{"formula": "MnPdPt2", "sg": "P4mm", "xc": "DFT-PBEsol", "magnetic moment per atom [μ_B/atom]": 1.03}
{"formula": "magnesium tin nitride", "sg": "P3m1", "case": "constrained to the MgGeN2 lattice", "xc": "hybrid DFT (HSE06)", "calculated lowest direct bandgap [eV]": 1.506, "experimental value": "unstrained MgSnN2 (alloy, Fm-3m): band gap 2.3 eV"}
{"formula": "Al2GaP2As", "sg": "P3m1", "case": "+3% biaxial strain in the (10-10) plane", "xc": "GW (G0W0@PBE)", "calculated lowest direct bandgap [eV]": 1.541}
{"formula": "B2 iron monoaluminide", "xc": "revPBE", "magnetic moment per atom [μ_B/atom]": 0.36}
{"formula": "PbSnHgS3", "sg": "I4mm", "xc": "DFT-PBE", "mean density of states in a window of roughly ±0.2 eV centred on E_F [states/eV per atom]": 0.124}
{"formula": "Sn2CuO3", "sg": "Cmm2", "xc": "rSCAN", "remark": "doubtful: it includes the strain energy of another functional's geometry", "heat of formation [eV/atom]": -1.13}
{"formula": "WO3", "sg": "P-421m", "xc": "HSE06@PBE", "calculated electronic band gap [eV]": 2.71, "experimental value": "WO3 (P21/c): band gap 2.7 eV (n-type)"}
{"formula": "WNbSb2", "sg": "P-6m2", "xc": "DFT-PBE", "density [g/cm3]": 10.45, "average nearest-neighbour interatomic distance [Å]": 2.769, "cell parameter a [Å]": 3.580, "c-axis lattice parameter [Å]": 7.450, "mean distance between the niobium site and the 6 closest atoms [Å]": 2.811}
{"formula": "In6P5As", "sg": "P3m1", "xc": "DFT-PBEsol", "remark": "without LO-TO splitting", "top zone-centre optical mode [cm^-1]": 328}
{"formula": "Na2TiO3", "sg": "C2/c", "case": "uniaxial [001] strain of -0.5%", "xc": "PET-OMAD-S (machine-learned potential)", "average volume per atom [Å³ per atom]": 10.9}
{"formula": "NaKCoF4", "sg": "I4mm", "case": "constrained to the NaKMnF4 lattice", "xc": "DFT-PBEsol", "mean density of states in a window of roughly ±0.2 eV centred on E_F [states/eV per atom]": 0.795, "spin polarization around the Fermi energy [%]": -100, "max. atomic spin moment m_s [Bohr magnetons]": 2.611}
{"formula": "tin(II) selenide", "sg": "Cmcm", "case": "uniaxial [100] strain of -1.5%", "xc": "DFT (r2SCAN)", "m_e* [m_e]": 0.22}
{"formula": "Ga2TeSe", "sg": "P-6m2", "case": "under biaxial strain of -1.2% in the (0001) plane", "xc": "PBE+D3(BJ)", "calculated electronic band gap [eV]": 0.37, "experimental value": "GaTe0.5Se0.5 (alloy, monoclinic, C2/m): band gap 1.8 eV (nanostructure, photoluminescence)"}
{"formula": "chalcopyrite copper indium selenide", "case": "under biaxial strain of +2% in the (001) plane", "xc": "DFT-PBEsol", "cell parameter a [Å]": 5.882, "c-axis lattice parameter [Å]": 11.30, "density [g/cm3]": 5.715, "average nearest-neighbour interatomic distance [Å]": 2.463, "distance from indium to the closest atom in its first coordination shell [Å]": 2.630, "distance from indium to the furthest atom in its first coordination sphere [Å]": 2.630, "experimental value": "unstrained CuInSe2 (chalcopyrite, I-42d): a = 5.77 Å (X-ray diffraction); unstrained CuInSe2 (tetragonal, I-42d): density 5.78 g/cm³"}
{"formula": "MgZn", "sg": "R-3m", "xc": "DFT (LDA)", "mean density of states in a window of roughly ±0.2 eV centred on E_F [states/eV per atom]": 0.388, "Fermi velocity averaged over the Fermi surface [10⁵ m/s]": 11.38}
{"formula": "Cs2TiBrI5", "sg": "I4mm", "xc": "DFT (r2SCAN)", "average volume per atom [Å³ per atom]": 42.7}
{"formula": "SnSi7", "sg": "P-43m", "xc": "MACE-MPA-0 (machine-learned potential)", "Voigt–Reuss–Hill shear modulus [GPa]": 39.59, "Young's modulus (Voigt–Reuss–Hill average) [GPa]": 102.2, "single-crystal elastic constant C11 [GPa]": 121.8, "single-crystal elastic constant C12 [GPa]": 61.02, "single-crystal elastic constant C44 [GPa]": 47.27, "Poisson's ratio (Voigt–Reuss–Hill average)": 0.290}
{"formula": "cubic strontium titanium oxide", "sg": "Pm-3m", "case": "uniaxial [111] strain of +0.75%", "xc": "MACE-MPA-0 (machine-learned potential)", "strain energy per atom [meV per atom]": 0.584, "axial stress under uniaxial loading (tensile positive) [GPa]": 2.023}
{"formula": "tritin tetranitride", "sg": "P31c", "xc": "DFT (r2SCAN)", "average volume per atom [Å³ per atom]": 16.9}
{"formula": "SnSi4Ge5", "sg": "Cm", "xc": "DFT-PBEsol", "remark": "doubtful: the gap is so narrow that the bands may be inverted", "m_e* [m_e]": 0.23}
{"formula": "rutile titanium(IV) oxide", "sg": "P42/mnm", "case": "uniaxial [001] strain of -1%", "xc": "AM05", "calculated lowest direct bandgap [eV]": 1.869, "experimental value": "unstrained TiO2 (rutile, P42/mnm): smallest direct gap 3.2 eV"}
{"formula": "6H-zinc(II) sulfide", "case": "P63mc starting geometry (form 1)", "xc": "MACE-MPA-0 (machine-learned potential)", "single-crystal elastic constant C44 [GPa]": 26.36}
{"formula": "RhCo2Ni", "sg": "Pmm2", "case": "uniaxial [010] strain of +2.4%, laterally clamped", "xc": "DFT-PBE", "average nearest-neighbour interatomic distance [Å]": 2.536, "distance from cobalt to the closest atom in its first coordination shell [Å]": 2.509, "distance from cobalt to the furthest atom in its first coordination sphere [Å]": 2.621}
{"formula": "Ba2BiTaO6", "sg": "Pmm2", "case": "uniaxial [001] strain of +3%", "xc": "DFT-PBE", "cell parameter a [Å]": 4.046, "b-axis length [Å]": 7.948, "c-axis lattice parameter [Å]": 5.739, "density [g/cm3]": 6.844, "average nearest-neighbour interatomic distance [Å]": 2.142, "distance from bismuth to the closest atom in its first coordination shell [Å]": 2.221}
{"formula": "tungsten(IV) sulfide", "case": "2D form, biaxial strain ε_∥ = -1.5%", "xc": "PET-OMAD-S (machine-learned potential)", "lowest zone-center optical phonon frequency (negative if imaginary) [cm^-1]": 280.6}
{"formula": "NbWO4", "sg": "Cmmm", "xc": "PET-OMAD-S (machine-learned potential)", "lowest zone-center optical phonon frequency (negative if imaginary) [cm^-1]": 130.3}
{"formula": "SnSSe", "sg": "Cm", "case": "under biaxial strain of -2.4% in the (100) plane", "xc": "PBE+D3(BJ)", "strain energy per atom [meV per atom]": 7.224, "average in-plane stress (tensile positive) [GPa]": -2.067}
{"formula": "Y6ScGaN8", "sg": "R-3m", "xc": "DFT-PBEsol", "remark": "doubtful: the gap is so narrow that the bands may be inverted", "m_e* [m_e]": 0.22}
{"formula": "Na2BaMgPNO8", "sg": "P3", "case": "uniaxial [11-20] strain of +2.4%", "xc": "rev-vdW-DF2", "calculated lowest direct bandgap [eV]": 4.400}
{"formula": "NbFeB", "sg": "P-62m", "xc": "vdW-DF-cx", "remark": "doubtful", "magnetic moment per atom [μ_B/atom]": 0.03}
{"formula": "In3AlGaAs5", "sg": "Cm", "case": "uniaxial [010] strain of +0.5%", "xc": "DFT-PBEsol", "distance from aluminum to the furthest atom in its first coordination sphere [Å]": 2.488, "mean ε_trans [%]": -0.134}
{"formula": "scandium(III) nitride", "sg": "F-43m", "case": "constrained to the InN lattice", "xc": "hybrid DFT (HSE06)", "calculated electronic band gap [eV]": 3.60, "experimental value": "unstrained ScN (Fm-3m): band gap 0.9 eV"}